Benchmark for KNp(SO4)2 (P-1)

Volume
- calculated, DFT (r2SCAN): 13.27 Å³/atom
- calculated, r2SCAN+U: 13.29 Å³/atom
- expt.: 13.09 Å³/atom (100 K, diffraction)